{"formula": "AsP", "case": "ultrathin sheet, strained -1.5% along both in-plane axes", "xc": "HSE06@PBE", "conduction band minimum below the vacuum level [eV]": 3.7}
{"formula": "CsCl-type RuAl", "xc": "WC", "D(E) averaged from about 0.2 eV below to about 0.2 eV above E_F [states/eV per atom]": 0.810, "average band velocity magnitude at E_F [10⁵ m/s]": 5.485, "Drude plasma energy ħω_p averaged over directions [eV]": 7.700, "bulk resistivity × MFP, directional mean [10⁻¹⁶ Ω m²]": 5.622}
{"formula": "trigonal Ag5CuSn6", "sg": "No. 164", "case": "-1.5% biaxial strain parallel to (0001)", "xc": "PBE+D3(BJ)", "volume [Å3/atom]": 22}
{"formula": "hexagonal NaBeSb", "sg": "No. 194", "case": "-1.6% biaxial strain parallel to (0001)", "xc": "SevenNet-0+D3(BJ) (machine-learned potential)", "strain energy per atom [meV/atom]": 4.990, "average in-plane stress (σ_xx + σ_yy)/2 (tensile > 0) [GPa]": -2.291}
{"formula": "As", "sg": "Pm-3m", "xc": "SCAN", "remark": "doubtful", "average band velocity magnitude at E_F [10⁵ m/s]": 17.24}
{"formula": "trigonal Cd4SSe2Te", "sg": "No. 156", "case": "+2% biaxial strain parallel to (0001)", "xc": "PET-OMAD-S (machine-learned potential)", "volume [Å3/atom]": 29}
{"formula": "tetragonal Cs2NaAuCl6", "sg": "No. 139", "case": "at 1.5 GPa", "xc": "DFT-PBE", "remark": "doubtful", "directional harmonic mean hole mass ⟨1/m_h*⟩⁻¹ [mₑ]": 2.076}
{"formula": "Ga2TeSe", "case": "ultrathin sheet", "xc": "DFT (LDA)", "average in-plane Young's modulus of the sheet [N/m]": 68.68}
{"formula": "trigonal GaAl2N3", "sg": "No. 156", "xc": "DFT-r2SCAN", "lowest zone-center optical phonon frequency (negative if imaginary) [1/cm]": 153.2, "mean high-frequency relative permittivity": 4.604}
{"formula": "trigonal Ga4TeSe2S", "sg": "No. 156", "case": "P3m1 ordering, 12% unlike pairs", "xc": "PET-OMAD-S+D3(BJ) (machine-learned potential)", "volume [Å3/atom]": 23}
{"formula": "rhombohedral Zn2HfSnO6", "sg": "No. 146", "case": "+1.6% biaxial strain parallel to (10-10), zero out-of-plane strain", "xc": "DFT-PBE", "average nearest-neighbor distance ⟨d_NN⟩ [Å]": 1.998, "smallest first-neighbour distance of hafnium [Å]": 2.077, "longest Hf–neighbour distance in the first coordination sphere [Å]": 2.168}
{"formula": "GeSi3", "sg": "Imm2", "case": "+1.5% biaxial strain in the (010) plane", "experiment": "Si0.75Ge0.25 (diamond-type random alloy, Fd-3m): highest zone-centre phonon 502 cm⁻¹ (film, 300 K, Raman scattering)", "xc": "DFT-PBE", "remark": "without LO-TO splitting", "highest optical phonon frequency at Γ [1/cm]": 481}
{"formula": "SrLiSn", "sg": "P63/mmc", "case": "+1.5% biaxial strain in the (0001) plane", "xc": "DFT (LDA)", "theoretical band gap E_g [eV]": 0.0}
{"formula": "monoclinic CuCd2Al", "sg": "No. 6", "xc": "MACE-MPA-0 (machine-learned potential)", "lowest zone-center optical phonon frequency (negative if imaginary) [1/cm]": 42.07}
{"formula": "monoclinic Mn2SeTe", "sg": "No. 10", "case": "[001] axis strained uniaxially by +3%", "xc": "rSCAN", "magnetic moment [Bohr magnetons per atom]": 0.0}
{"formula": "Cd2PCl", "case": "ultrathin sheet, in-plane uniaxial ε = +2.4%, ⊥ shortest lattice translation, other dimensions kept constant", "xc": "PBE+D3", "remark": "doubtful", "VBM depth below vacuum [eV]": 4.5}
{"formula": "cubic K2TaNbO6", "sg": "No. 225", "case": "at 7.5 GPa", "xc": "HSE06@PBE", "theoretical lowest direct bandgap [eV]": 3.782}
{"formula": "monoclinic Sc5AlN6", "sg": "No. 12", "case": "[100] axis strained uniaxially by +1%", "xc": "DFT-PBE", "remark": "doubtful: the gap is so narrow that the bands may be inverted", "m_e* [mₑ]": 0.26}
{"formula": "zinc-blende AlP", "case": "[110] axis strained uniaxially by -0.8%", "experiment": "unstrained AlP (F-43m): band gap 2.45 eV (300 K, indirect)", "xc": "DFT-PBEsol", "theoretical band gap E_g [eV]": 1.4}
{"formula": "rhombohedral CdCuSSe", "sg": "No. 160", "xc": "AM05", "remark": "doubtful: it includes the strain energy of another functional's geometry", "ΔE_f [eV atom⁻¹]": -0.2}
{"formula": "tetragonal Ba2ZnH6", "sg": "No. 139", "xc": "WC", "remark": "doubtful: it includes the strain energy of another functional's geometry", "ΔE_f [eV atom⁻¹]": -0.4}
{"formula": "trigonal Sn2SSeTe2", "sg": "No. 156", "xc": "rev-vdW-DF2", "volume [Å3/atom]": 29}
{"formula": "tetragonal SnBi2Se4", "sg": "No. 119", "xc": "PET-OMat-S (machine-learned potential)", "lowest zone-center optical phonon frequency (negative if imaginary) [1/cm]": -79.04}
{"formula": "tetragonal CdF2", "sg": "No. 136", "case": "+1.2% biaxial strain parallel to (001)", "xc": "DFT-PBEsol", "strain energy per atom [meV/atom]": 0.871, "average in-plane stress (σ_xx + σ_yy)/2 (tensile > 0) [GPa]": 1.061}